According to r²SCAN+rVV10, Rb2PdSe2 in Immm has a static dielectric constant ε0 of 8.6.
According to HSE06, cubic iron mononitride (FeN) in F-43m has a net magnetic moment μ of 0.00 μB per atom.
According to r²SCAN, tetragonal sodium aluminum hydride has a mean atomic volume of 11.3 Å^3/atom. Experiment gives it a volume of 11.92 Å³/atom (diffraction).
According to r²SCAN+rVV10, tetragonal cesium zinc hydride Cs3ZnH5 in I4/mcm has a theoretical Eg of 2.96 eV.
At the r²SCAN+rVV10 level, γ-InSe in R3m shows an electron density-of-states effective mass of 0.12 m₀, a smallest principal value of the conduction-band effective mass tensor of 0.09 m₀, a heaviest principal electron mass of 0.15 m₀, a splitting between the lowest and next conduction bands at the conduction band minimum of 1.74 eV, a hole DOS mass of 0.67 m₀ and an effective hole mass mh* along the direction of smallest mass of 0.11 m₀. Experiment gives it an electron mass of 0.138 m_e (gamma polytype, rhombohedral, in the basal plane, cyclotron mass measurement) and a hole mass of 0.17 m_e (gamma-rhombohedral, along c, quoted measured value from earlier work).
At the r²SCAN level, monoclinic strontium bismuth tantalum oxide Sr2BiTaO6 in C2/m (remark: without LO-TO splitting) shows an ω_max(Γ) of 768 1/cm.
According to HSE06, KAcO2 in R-3m has a net magnetic moment μ of 0.00 μB per atom.
At the HSE06 level, orthorhombic LiHCO2·H2O in Amm2 shows a theoretical direct gap Eg^dir of 6.66 eV.
At the PBE level, hexagonal Ca-Lu-Pd compound CaLuPd in P-62m shows a net magnetic moment μ of 0.00 μB per atom.
At the r²SCAN level, monoclinic ZnSiSbAs in Cc shows a smallest principal value of the conduction-band effective mass tensor of 0.21 m₀, a heaviest principal electron mass of 0.25 m₀, an electron density-of-states effective mass of 0.85 m₀, a splitting between the lowest and next conduction bands at the conduction band minimum of 0.00 eV, a minimum interband spacing to the next-higher band over near-edge electron states of 0.00 eV and a magnitude of the exchange splitting of the conduction band edge of 0.00 eV.
According to r²SCAN, hexagonal KZn(CO3)F in P-6 has a heat of formation of -2.01 eV per atom.
At the PBE level, ThNb2Si2C in P4/mmm shows a density ρ of 7.78 g/cm³, an energy relative to competing phases of 38 meV atom⁻¹, a crystal binding energy relative to isolated atoms of 6.83 eV per atom and a density of states at the Fermi energy of 0.56 per eV per atom.
According to HSE06, triclinic cesium potassium thorium phosphide Cs3K2ThP3 in P-1 has a theoretical direct gap Eg^dir of 1.84 eV.
At the HSE06+D3 level, orthorhombic PSI in Ama2 shows a theoretical Eg of 2.17 eV.
At the r²SCAN level, orthorhombic cesium peroxide (Cs2O2) in Cmce shows a heat of formation of -1.13 eV per atom. Experiment gives Cs2O2 (Immm) a formation enthalpy of -497.87 kJ/mol (298.15 K).
At the r²SCAN, of the electrons alone, at long wavelengths level, sodium cyanide phase III shows an optical refractive index of 1.483 and a n_max − n_min of 0.127. Measurements on NaCN (B1, Fm-3m) find a refractive index of 1.452 (at 589 nm).